Computed values

AuAg2CuIn (R3m)
functional: PET-MAD-S 1.6 (machine-learned potential)
atomic volume: 17.5 A^3/atom

γ-gallium(II) selenide, (0001) plane strained biaxially by +2%
functional: PBE+D3
atomic volume: 25.8 A^3/atom
measured: unstrained GaSe (P63/mmc): volume = 24.13 Å³/atom (diffraction)

orthorhombic Zr$_2$PbBaO$_6$ (Pmm2)
functional: PBE
atomic volume: 15.0 A^3/atom

rhombohedral AlGa$_4$InP$_6$ (R3), (0001) plane strained biaxially by +1%
functional: r²SCAN+D3(BJ)
atomic volume: 21.2 A^3/atom

rhombohedral WSTe (R3m), P = 2 GPa
functional: rev-vdW-DF2
atomic volume: 20.9 A^3/atom

simple cubic tin, initial structure: R$\bar{3}$m
functional: GFN1-xTB (tight binding)
atomic volume: 24.4 A^3/atom
measured: Sn (I41/amd): volume = 27.06 Å³/atom (298 K, diffraction)

tetragonal titanium orthosilicate (I4$_1$md), (100) plane strained biaxially by +1.5%
functional: MACE-MPA-0 (machine-learned potential)
atomic volume: 9.5 A^3/atom

rhombohedral Ti$_4$C$_3$N (R$\bar{3}$m)
functional: PBEsol
atomic volume: 9.7 A^3/atom

monoclinic In$_7$Cu$_2$Ag$_2$Au (P2), (001) plane strained biaxially by -1%
functional: r²SCAN
atomic volume: 20.4 A^3/atom

tetragonal magnesium metatitanate (I4/mcm)
functional: rigid-ion Morse (force field)
atomic volume: 10.6 A^3/atom
measured: MgTiO3 (R-3): volume = 10.25 Å³/atom (diffraction)

hexagonal yttrium(III) chloride (P6$_3$/m)
functional: PBEsol
atomic volume: 23.0 A^3/atom
measured: YCl3 (C2/m): volume = 31.05 Å³/atom (diffraction)

monoclinic Na$_5$In$_3$O$_4$ (C2/m)
functional: PBE
atomic volume: 18.7 A^3/atom

orthorhombic FeCaOS (Cmc2$_1$), P = 4 GPa
functional: revTPSS
atomic volume: 16.1 A^3/atom
measured: FeCaOS (P63mc) at ambient pressure: volume = 17.29 Å³/atom (293 K, diffraction)

orthorhombic Ag$_2$AuSb$_2$ (Aea2)
functional: PBEsol
atomic volume: 22.0 A^3/atom

cubic STO (Pm$\bar{3}$m)
functional: PBE
atomic volume: 12.2 A^3/atom
measured: volume = 11.91 Å³/atom (diffraction)

monoclinic In$_4$As$_3$Sb (Cm), (001) plane strained biaxially by -1%
functional: PET-OMat-S (machine-learned potential)
atomic volume: 31.0 A^3/atom

MgHgI4 (P-4m2), -0.75% biaxial strain in the (001) plane
functional: PBE+D3(BJ)
atomic volume: 39.6 A^3/atom

orthorhombic Ru$_2$GeSi (Pmn2$_1$), (001) plane strained biaxially by +0.5%
functional: PBEsol
atomic volume: 14.0 A^3/atom

monoclinic InSe (C2/m)
functional: PBE+D3
remark: doubtful: it relaxed to a cell whose proportions differ from the given one's by over 8%
atomic volume: 28.0 A^3/atom

cubic Pt$_{13}$Gd$_6$Ge$_4$ (Im$\bar{3}$m)
functional: PBE+U
atomic volume: 19.3 A^3/atom

orthorhombic SnZnMgO$_4$ (Imma), (001) plane strained biaxially by +3%
functional: SevenNet-0 (machine-learned potential)
atomic volume: 12.4 A^3/atom

orthorhombic TiHfSi$_4$ (Amm2), ε_[100] = -1.2%, uniaxial
functional: PBEsol
atomic volume: 14.8 A^3/atom

cubic TaBiSn$_2$O$_6$ (Fm$\bar{3}$m)
functional: MACE-MPA-0 (machine-learned potential)
atomic volume: 15.7 A^3/atom

trigonal NbTaC (P$\bar{3}$m1), (11$\bar{2}$0) plane strained biaxially by -1.5%
functional: r²SCAN
atomic volume: 13.7 A^3/atom